{"formula": "orthorhombic CrGaSe3", "sg": "Cmc2_1", "case": "two-dimensional crystal, 2-layer-thick film", "xc": "SOGGA", "net magnetic moment [μB/atom]": 0.6}
{"formula": "rhombohedral BaMg2Zn2Ge2", "sg": "R-3m", "case": "(11-20) facet, slab thickness = 4.5 Å", "xc": "HSE06 hybrid DFT", "theoretical smallest direct gap [eV]": 0.711}
{"formula": "tetragonal WMoPt2", "sg": "P4/mmm", "xc": "SOGGA", "density of states within about 0.4 eV of the Fermi level [states/eV per atom]": 0.793}
{"formula": "HgZn3S3Se", "sg": "R3m", "case": "neutral Zn-on-Hg antisite, 32-atom cell, from the pure elements", "xc": "SevenNet-l3i5 (machine-learned potential)", "formation energy [eV]": -1.4}
{"formula": "trigonal ScBN2", "sg": "P3m1", "xc": "r2SCAN meta-GGA", "volume [Å³/atom]": 10}
{"formula": "monoclinic RbFeSe2", "sg": "C2/c", "experimental value": "ordered moment = 2.66 μB (for Fe, by neutron diffraction)", "xc": "HSE06 hybrid DFT", "theoretical widest gap near the Fermi level [eV]": 2.113, "theoretical gap between filled and empty levels [eV]": 2.113, "largest spin moment on one atom [μB]": 3.695}
{"formula": "orthorhombic CoTeI", "sg": "Pmmn", "case": "neutral iodine vacancy defect, calculated in a cell of 24 atoms", "xc": "DFT-LDA", "density of states within about 0.4 eV of the Fermi level [states/eV per atom]": 0.814}
{"formula": "CdIn4Sb4Se", "sg": "Cm", "xc": "HSE06 hybrid DFT", "theoretical band gap [eV]": 0.3}